First-principles data

[revPBE] hexagonal lanthanum oxysulfide (P-3m1, #164): volume per atom = 20.3 Å^3/atom [experiment: volume = 19.70 Å³/atom (diffraction)]
[r²SCAN] Ruddlesden-Popper Ba3Zr2S7 (P4_2/mnm, #136): formation energy = -2.20 eV/atom
[LDA] scheelite-type NaIO4 (I41/a): formation energy = -0.87 eV/atom [experiment: formation enthalpy = -429.3 kJ/mol (298.15 K)]
[r²SCAN+U] perovskite rubidium manganese fluoride (Pm-3m, #221): volume per atom = 15.3 Å^3/atom
[rev-vdW-DF2] perovskite sodium manganese trifluoride: elastic stiffness c33 = 91.1 GPa, elastic stiffness c44 = 20.8 GPa, elastic stiffness c66 = 26.1 GPa
[B3LYP] hexagonal perovskite Ba5Ta4O15: volume per atom = 14.8 Å^3/atom [experiment: volume = 14.29 Å³/atom (298 K, diffraction)]
[HSE] DyAs (Fm-3m): formation energy = -1.76 eV/atom [experiment: formation enthalpy = -78.1 kcal/mol (NaCl structure)]
[revPBE] C15 HoPt2: formation energy = -1.09 eV/atom
[GGA-PBEsol] lithium manganese phosphate (LiMnPO4) (Pnma, #62): volume per atom = 10.6 Å^3/atom [experiment: volume = 10.81 Å³/atom (diffraction)]
[BEEF-vdW] CeRu4P12 (cerium ruthenium phosphide) (Im-3, #204): Ce spin moment = 0.00 μ_B
[OFR2] thiospinel CuRh2S4: volume per atom = 16.6 Å^3/atom [experiment: volume = 16.76 Å³/atom (diffraction)]
[HSE06+D3] LiMgVO4 (lithium magnesium vanadium oxide) (Cmcm, #63) (remark: of the electrons alone, at long wavelengths): refractive index = 1.82, Δn = 0.0272